LaNiGa2 (space group #65), uniaxial strain ∥ [010]: +2.4% / r²SCAN / N(E) within ~0.2 eV of E_F 0.625 states/eV per atom
Al3PAsSb (space group #156) / GGA-PBEsol (remark: doubtful: it includes the strain energy of another functional's geometry) / formation energy from the elements -0.32 eV atom⁻¹
HfTiVN3 (space group #164), P-3m1 configuration, 33% heteroatomic pairs / GGA-PBEsol / N(E) within ~0.4 eV of E_F 0.518 states/eV per atom / relative energy vs. P3m1 ordering 0.987 meV atom⁻¹
SrCdF4 (space group #123) / PBE+D3(BJ) / calculated band gap E_g 4.14 eV
zinc-blende CuBr, starting from the zincblende phase / LDA / average volume per atom 20.8 Å³ per atom [measured: volume = 23.03 Å³/atom (diffraction)]
Fe2NiB3 (space group #63), (001) biaxial strain, ε = -1.5% / GGA-PBE / d_max from B to its first coordination shell 2.172 Å / relative change in the (001) interplanar spacing 1.583 %
CsCl-type GdAu, 4 GPa / GGA-PBE / largest atomic spin magnetic moment 6.789 Bohr magnetons
Mn2Co2N (space group #123), +2% equibiaxial strain in (110), other strain components zero / GGA-PBEsol / ⟨d_NN⟩ 2.022 Å / shortest bond length from Co to its first coordination sphere 1.866 Å / d_max from Co to its first coordination shell 2.679 Å
MgHgSeTe (space group R3m), -4.5% uniaxial strain along [1-100] / GGA-PBE / average volume per atom 31.4 Å³ per atom
CdBi2S4, freestanding sheet / GGA-PBEsol / ionisation energy 6.19 eV
AuAg (space group #187) / GGA-PBE / θ_D^el 175.9 K
hcp Pd (space group P63/mmc) / PET-OMat-S (machine-learned potential) (remark: without LO-TO splitting) / highest-frequency Γ mode without LO–TO splitting 205 cm^-1
ScInO3 (space group #155), (0001) biaxial strain, ε = -4.5% / GGA-PBE / calculated minimum vertical band gap 3.403 eV
InVC2 (space group #156), uniaxial strain ∥ [0001]: +2% / r²SCAN (remark: doubtful) / N(E) within ~0.2 eV of E_F 0.331 states/eV per atom
ZrNb3Si2Ge2 (space group #25), (001) biaxial strain, ε = +0.8% / GGA-PBEsol / calculated band gap E_g 0.00 eV
TaWSe4 (space group P-6m2), +2% uniaxial strain along [11-20] / PBE+D3(BJ) / average volume per atom 20.9 Å³ per atom
Pd2SiGe (space group Pmc21) / SevenNet-0 (machine-learned potential) / average volume per atom 15.7 Å³ per atom
InGa3O6 (space group Cm), -1.6% biaxial strain in the (100) plane / CHGNet 0.3.0 (machine-learned potential) / E_strain 2.454 meV atom⁻¹ / mean biaxial stress (tension positive) -2.056 GPa
TaMoCo6 (space group #187) / MACE-MPA-0 (machine-learned potential) / average volume per atom 11.9 Å³ per atom
In3GaAl2N6 (space group #8), (001) biaxial strain, ε = +2.4% / GGA-PBEsol / CBM effective mass 0.12 mₑ
4H-SiC (space group P63mc), -2.4% biaxial strain in the (0001) plane / GW (G0W0 from PBE) / calculated band gap E_g 2.87 eV [measured: unstrained SiC (4H, P63mc): band gap = 3.2 eV (300 K)]
ferroelectric LiNbO3 (space group R3c) / r²SCAN / average volume per atom 10.6 Å³ per atom [measured: volume = 10.62 Å³/atom (300 K, diffraction)]
GaAl2BN4 (space group #156), 3 GPa / GGA-PBEsol / calculated minimum vertical band gap 3.488 eV
TiSi2O6 (space group #21), P2 configuration, 67% heteroatomic pairs / SevenNet-l3i5 (machine-learned potential) / average volume per atom 16.0 Å³ per atom